Calculated properties

1. rhombohedral Ti2Pt3Zn2(0001) surface (R-3m, rhombohedral), 6.6 Å thick film: optPBE-vdW vacuum work function 4.60 eV
2. tetragonal MgHfTi2C (P4/mmm, tetragonal), neutral Hf-site vacancy, 30-atom supercell, elemental reference states: r2SCAN meta-GGA E_form 3.65 eV
3. SbP (R3m), neutral Sb vacancy, 32-atom cell, Sb-rich: rVV10 (remark: doubtful) E_form 1.94 eV
4. tetragonal Ti2Rh(110) surface (I4/mmm, tetragonal), 10.7 Å thick film: r²SCAN+D3(BJ)-ATM E_surf 2.54 J/m^2
5. orthorhombic CoZnSnO4 (Imma, orthorhombic), neutral Co-site vacancy, supercell of 28 atoms: r2SCAN meta-GGA average nearest-neighbor outward relaxation at the defect site 0.148 Å, greatest distance moved by any host atom 0.192 Å
6. orthorhombic Y7Pd2S2 (Imm2, orthorhombic): TM N(E) within ~0.4 eV of E_F 0.920 states/eV per atom
7. monoclinic HZn2BO4 (P2_1, monoclinic), neutral O-site vacancy (site 4 of 4), supercell of 32 atoms: HSE06 hybrid DFT computed largest spacing between adjacent energy levels near the Fermi level 4.420 eV, computed electronic gap between occupied and empty levels 4.420 eV [observed: undoped HZn2BO4 (P21): band gap = 5.33 eV (powder, 295 K, diffuse reflectance)]
8. Mg6La2Ge3, (10-10) film, about 7 Å thick (on the ordered crystal's own axes), with Si for the outermost Ge: HSE06 hybrid DFT computed energy band gap 0.00 eV
9. hexagonal YAg6Al4 (P-6m2, hexagonal), Pb replacing Ag (4-fold site), 1 of 18 replaced: DFT (PBEsol) N(E) within ~0.4 eV of E_F 0.275 states/eV per atom
10. trigonal Pd2Ag7 (P-31m, trigonal): EAM (force field) volume per atom 16.5 Å³ per atom
11. trigonal Ag2CrO2 (P-3m1, trigonal): r2SCAN meta-GGA N(E) within ~0.4 eV of E_F 0.352 states/eV per atom, spin polarization near the Fermi level 84.90 %, highest spin magnetic moment among all atomic sites 2.444 μ_B
12. hexagonal CrIr3(0001) surface (P6_3/mmc, hexagonal), 4.3 Å thick film: vdW-DF-C09 vacuum work function 4.87 eV
13. triclinic Zn2Si2Bi3P (P1, triclinic): DFT (PBEsol) computed energy band gap 0.00 eV
14. monoclinic Cs2Rb2TeSSe4 (Cm, monoclinic): MS0 energy relative to the composition-weighted average of Rb4TeSSe4 and Cs4TeSSe4 in their Cm forms 5.538 meV/atom
15. tetragonal copper zinc tin selenide (I-42m, tetragonal), Sb replacing Sn, 1 of 4 replaced: DFT (PBEsol) substitution energy 1.02 eV
16. tetragonal Sn4PSe3 (I4/mmm, tetragonal): r2SCAN meta-GGA lattice parameter a 5.872 Å, cell parameter along the c axis 11.90 Å, crystal density 6.010 g/cm3, nearest-neighbor distance averaged over all atoms 2.877 Å, minimum distance between any two atoms 2.775 Å
17. monoclinic Ir13AuRh2 (Cm, monoclinic), near pair: DFT (PBEsol) (remark: doubtful) energy change ΔE on forming the pair from isolated defects -0.149 eV
18. TiGa2F8 (C2/m), (010) surface, 6.9 Å film: HSE06 hybrid DFT E_surf 0.18 J/m^2
19. monoclinic tricopper silicide (C2/m, monoclinic), neutral Cu-site vacancy (site 2 of 3), supercell of 32 atoms: DFT (PBEsol) N(E) within ~0.4 eV of E_F 0.318 states/eV per atom
20. tetragonal HfTiMoPd (P4mm, tetragonal), neutral Mo-site vacancy, supercell of 32 atoms: DFT-LDA N(E) within ~0.4 eV of E_F 0.789 states/eV per atom
21. rhombohedral Pb6Sn2Se2AsTe5 (R3m, rhombohedral), middle pair: HSE06 hybrid DFT (remark: doubtful: it includes the strain energy of another functional's geometry) energy change ΔE on forming the pair from isolated defects 0.107 eV
22. monoclinic TaW3S3Se5 (Pm, monoclinic): GFN1-xTB (tight binding) N(E) within ~0.4 eV of E_F 0.394 states/eV per atom
23. Tl5AgO2S (P4/mmm): PBEsol+D3(BJ) N(E) within ~0.4 eV of E_F 0.173 states/eV per atom
24. Na2Cu2CrTe4 (C2/m), (010) surface, 5.9 Å film: r2SCAN meta-GGA N(E) within ~0.2 eV of E_F 0.159 states/eV per atom, spin polarization near the Fermi level 98.15 %, highest spin magnetic moment among all atomic sites 3.665 μ_B